BaSnO3 (Pm-3m): theory against experiment

### Lattice thermal conductivity at 300 K
| source | value | notes |
|---|---|---|
| Boltzmann equation in PET-MAD, on a structure that the potential relaxed and DFT didn't, by the Boltzmann equation in a learned potential | 8.98 W/(m K) | calculated |
| lab | 9.7 W/(m K) | thermal conductivity, cubic, ceramic, 298 K |
| lab | 13.2 W/(m K) | thermal conductivity, single crystal, 300 K, 3-omega |